Simulation summary

trigonal Mo₂S₅SeV (P3m1)
functional: r2SCAN+D3(BJ)
electronic DOS in a window of about ±0.2 eV centered on the Fermi energy: 0.133 states/eV per atom
spin polarization near the Fermi level: -62.37 %
maximum local spin moment: 0.944 μB

tetragonal Fe₂PdPt₅ (I4/mmm)
functional: BLYP
remark: not the ground state; doubtful: it includes the strain energy of another functional's geometry
heat of formation: -0.13 eV/atom

In2GaNSb2 (P3m1)
functional: GGA-PBEsol
remark: without LO-TO splitting
maximum zone-center phonon frequency (no LO-TO splitting): 495 cm^-1

half-Heusler AsCoTi
functional: r²SCAN
heat of formation: -0.89 eV/atom

tetragonal Au₂GaMg (P4/mmm)
functional: HSE
remark: doubtful
Fermi velocity averaged over the Fermi surface: 12.85 10⁵ m/s

L12 AgPt₃ (Pm3̄m)
functional: rev-vdW-DF2
average volume per atom: 15.8 A^3/atom
experiment: volume = 14.83 Å³/atom (diffraction)

orthorhombic Cd₂MgO₄Zn (Pmm2)
functional: GGA-PBEsol
effective mass of electrons: 0.11 m_0

GaAlN2 (C2/m)
functional: HSE
theoretical VBM–CBM gap: 3.56 eV